GGA-PBEsol gives Fe2CoNi (space group #225) (P = 3 GPa) a magnetic moment per atom of 1.95 μ_B/atom.

r²SCAN predicts that Mn3PdN (space group #115) (constrained to the Mn3AgN lattice) has a magnetic moment per atom of 0.00 μ_B/atom.

PBE+U gives Li2Gd2FeGa8 (space group I4/mmm) a magnetic moment per atom of 0.99 μ_B/atom.

DFT-LDA predicts that Fe3Co4Pt (space group I4/mmm) has a magnetic moment per atom of 1.81 μ_B/atom.

DFT-LDA predicts that iron (Fe) (space group #139) (uniaxial strain ∥ [100]: +1.6%) has a magnetic moment per atom of 0.00 μ_B/atom. As measured, Fe (bct, I4/mmm) has a saturation moment per atom of 2.2 μB (40 K, 0.8 nm film on MgO(001), Au capped, polarised neutron reflection).

PBE+D3(BJ) gives WReS3Te (space group P3m1) a magnetic moment per atom of 0.03 μ_B/atom.

r2SCAN+rVV10 gives MnFe6Co (space group #139) a magnetic moment per atom of 2.65 μ_B/atom.

GGA-PBE gives Co4Cu3Al7 (space group P3m1) (+1.6% uniaxial strain along [11-20], other dimensions held) a magnetic moment per atom of 0.23 μ_B/atom.

GGA-PBEsol gives Ba3Fe2O5Te (space group P4/mmm) a magnetic moment per atom of 0.74 μ_B/atom.

r²SCAN gives Sm2O2Te (space group #139) a magnetic moment per atom of 2.01 μ_B/atom.

DFT-LDA gives ScMn2AlC (space group #123) (alternating spin-up and spin-down (110) planes) a magnetic moment per atom of 0.00 μ_B/atom.

GGA-PBE predicts that RuCo2Cu (space group Cm) (+3% biaxial strain in the (100) plane) has a magnetic moment per atom of 0.97 μ_B/atom.

PW91+U gives CdMnSSe (space group P3m1) (spins ferromagnetic) a magnetic moment per atom of 1.25 μ_B/atom.

GGA-PBE gives Ti3Co3Ge2Si (space group #189) (+0.5% equibiaxial strain in (0001)) a magnetic moment per atom of 0.09 μ_B/atom.

GGA-PBE gives Cr4MoCAs4 (space group #156) (constrained to the W4MoCAs4 lattice) a magnetic moment per atom of 0.29 μ_B/atom.

PBE+U predicts that MgCuVF6 (space group #163) has a magnetic moment per atom of 0.22 μ_B/atom.

r²SCAN predicts that FeCoNi (space group #156) (+1.5% equibiaxial strain in (0001)) has a magnetic moment per atom of 1.79 μ_B/atom. Measurements on unstrained Fe0.3333Co0.3333Ni0.3333 (alloy, Fm-3m) find a saturation moment per atom of 1.7 μB (5 K, SQUID magnetometry).

SCAN gives Ti3Mn3Sn2 (space group P-6m2) (remark: doubtful) a magnetic moment per atom of 0.79 μ_B/atom.

GGA-PBE predicts that ZnFe2Se4 (space group #227) (remark: not the ground state) has a magnetic moment per atom of 0.29 μ_B/atom.

GGA-PBEsol gives NaFeNb2O6 (space group #123) a magnetic moment per atom of 0.33 μ_B/atom.

GGA-PBE predicts that CuFe2Co2Ni7 (space group #115) (strained +3.38% in shear between [110] and [001]) has a magnetic moment per atom of 1.03 μ_B/atom.

r²SCAN gives fcc nickel a magnetic moment per atom of 0.74 μ_B/atom. As measured, Ni (Fm-3m) has a saturation moment per atom of 0.606 μB (fcc, 0 K).

DFT-LDA predicts that ZrVO4 (space group #164) has a magnetic moment per atom of 0.17 μ_B/atom.

GGA-PBE gives FeNbAs2Cl2 (space group #187) (+1% equibiaxial strain in (0001)) a magnetic moment per atom of 0.06 μ_B/atom.

GGA-PBE gives Mg2Ir5NiB2 (space group #127) a magnetic moment per atom of 0.06 μ_B/atom.

GGA-PBEsol gives GdLaO3 (space group #156) a magnetic moment per atom of 1.40 μ_B/atom.

r²SCAN predicts that ScNiF5 (space group Cmcm) has a magnetic moment per atom of 0.00 μ_B/atom.

PBE+U gives BiMn2NiO6 (space group #63) a magnetic moment per atom of 0.50 μ_B/atom.

GGA-PBEsol gives ZrVN2 (space group #123) (remark: doubtful) a magnetic moment per atom of 0.14 μ_B/atom.

GGA-PBE predicts that Mo4Fe2B (space group Fd-3m) has a magnetic moment per atom of 0.48 μ_B/atom.

PW91 gives cesium manganese chloride (CsMnCl3) (space group #160) a magnetic moment per atom of 0.33 μ_B/atom.

revPBE gives CsVI3 (space group P63/mmc) (spins ferromagnetic) a magnetic moment per atom of 0.60 μ_B/atom.